Calculated properties

At the PET-OMat-S (machine-learned potential) level, K2PbSb2 (Ibam) shows a lowest zone-center optical phonon frequency (negative if imaginary) of 31.71 1/cm. At the r²SCAN level, pyrite-type silicon(IV) oxide (Pa-3) (6 GPa) shows a volume of 7.2 Å^3/atom. Experiment gives SiO2 (P3221) at ambient pressure a volume of 12.55 Å³/atom (diffraction). At the GGA-PBEsol level, RbLuSe2 (R-3m) shows an elastic stiffness c33 of 75.26 GPa, an elastic stiffness c44 of 26.40 GPa, a ν_H of 0.240, a polycrystalline longitudinal sound velocity of 3.508 km s⁻¹, a polycrystalline shear wave velocity of 2.053 km s⁻¹ and a θ_D^el of 221.7 K. At the TM level, LiCu3 (Pm-3m) shows a volume of 11.3 Å^3/atom. At the GGA-PBEsol level, delafossite YCuO2 (R-3m) (+2% strain along [11-20], no Poisson relaxation) shows a strain energy E_s of 3.451 meV per atom and an axial stress under uniaxial loading (tensile positive) of 3.616 GPa. According to rVV10, Mo3S3Se2Te (Cm) has a formation energy per atom of -0.70 eV per atom. According to r²SCAN0, KNaLi2Se2 (P4mm) has a calculated E_g (direct) of 4.221 eV and a median energy of optical transitions of 7.994 eV. According to HISS, TiPtAu (P4/nmm) has a volume of 15.9 Å^3/atom.